DFT results

Compound	Symmetry	Case	Theory	Remark	Result	measured
TiSiC2	No. 160	under biaxial strain of -0.75% in the (0001) plane	PBEsol	-	C33 386.6 GPa; C44 16.41 GPa; energy difference ΔE with respect to the unstrained lattice 1.770 meV per atom; half-trace of the in-plane stress tensor (compression negative) -3.147 GPa; Poisson's ratio (Voigt–Reuss–Hill average) 0.365	-
B1 BaTe	-	under biaxial strain of -1% in the (110) plane	mBJ	doubtful	m_e* 0.42 m0	-
SnTiY	No. 129	-	PET-OMat-S (machine-learned potential)	-	C44 35.80 GPa; Poisson's ratio (Voigt–Reuss–Hill average) 0.294	-
β′-AgCd	-	-	PBEsol	without LO-TO splitting	ω_max(Γ) 138 cm-1	-
TaWCo6	P-6m2	-	PBE	-	D(E) averaged from about 0.2 eV below to about 0.2 eV above E_F 1.012 states/eV per atom	-
rhombohedral perovskite AlLaO3	-	external pressure of 8 GPa	SCAN	-	computed minimum direct energy gap 4.460 eV	AlLaO3 (R-3c) at ambient pressure: band gap = 5.6 eV (single crystal, optical measurement)
Cu3Au-type Cu3Pt	-	-1.2% axial strain in the [001] direction	PET-OMat-S (machine-learned potential)	-	lowest optical phonon frequency at Γ (imaginary shown as negative) 137.7 cm-1	-
antifluorite Li2Se	Fm-3m	+0.8% uniaxial strain along [001]	PBE	-	hole eff. mass (directional harmonic avg.) 0.588 m0; energy difference ΔE with respect to the unstrained lattice 0.206 meV per atom; tension-positive uniaxial stress 0.474 GPa	-